First-principles data

Measurements on Xe (Fm-3m) at ambient pressure find a band gap of 9.33 eV (limit of the j=3/2 exciton series). We ran rVV10 on Xe (space group R-3m) (4 GPa) and found that its theoretical energy gap is 6.13 eV.